Formula & Symmetry & Case & Functional & Result & experiment \\
\hline
tungsten diarsenide (WAs$_2$) & C2/m, monoclinic & - & r²SCAN with spin-orbit coupling & E$_{inv}$ (r2SCAN, negative for inverted bands) 0.20 eV & - \\
Ba$_2$As & I4/mmm, tetragonal & - & r²SCAN+rVV10 & solar absorptance of a flat surface 67 %; −Re(ε)/Im(ε) at a wavelength of 800 nm 0.00 & - \\
Sb$_2$SiO$_5$ & C2/c, monoclinic & - & r2SCAN & ΔH$_f$ -1.98 eV per atom & - \\
Pt$_3$Li$_3$H$_4$ & Pmmm, orthorhombic & - & PBEsol & net magnetization 0.00 μB per atom & - \\
YAs2P3 & P21/m & - & r2SCAN & ΔH$_f$ -0.52 eV per atom & - \\
delta-aluminium oxyhydroxide & Pmn2$_1$, orthorhombic & - & PBEsol & stabilisation energy of the polar phase relative to the non-polar reference 2.6 meV per atom; ferroelectric switching barrier 2.6 meV per atom & - \\
mackinawite (FeS) & P4/nmm & no spin & r2SCAN & average volume per atom 16.6 A^3/atom & FeS (P4/nmm): volume 16.98 Å³/atom (diffraction) \\
HfLiKTe$_3$ & P2$_1$/m, monoclinic & - & r2SCAN & average volume per atom 31.9 A^3/atom & - \\
NaCdPb & P4/nmm & - & PBE & ΔH$_f$ -0.11 eV per atom & - \\
Na$_5$C$_2$N$_7$ & I4/mmm, tetragonal & - & r2SCAN & average volume per atom 13.1 A^3/atom & - \\
BeGeO$_3$ & C2/m, monoclinic & - & r2SCAN & clamped-ion permittivity ε$_∞$ computed with the r2SCAN functional 3.52 & - \\
AgSCN & P63mc & - & HSE06 & calculated band gap 3.40 eV & AgSCN (C2/c): band gap 3.4 eV (powder, nanostructure, diffuse reflectance) \\